[HSE06] PbSb2O6-type manganese antimonate: theoretical band gap = 2.37 eV; vs lab value: MnSb2O6 (P321): band gap = 1.78 eV (nanostructure, photoacoustic spectroscopy)
[rVV10] C18H8N4O2 (space group #12), at 4 GPa (remark: without LO-TO splitting): top optical phonon = 3159 cm-1
[mBEEF] Ag2InBiI6 (space group #146) (remark: doubtful: it includes the strain energy of another functional's geometry): energy of formation = -0.47 eV/atom
[HSE06] Hf2ScN (space group #194): lowest optical phonon at the zone centre (negative if imaginary) = 43.92 cm⁻¹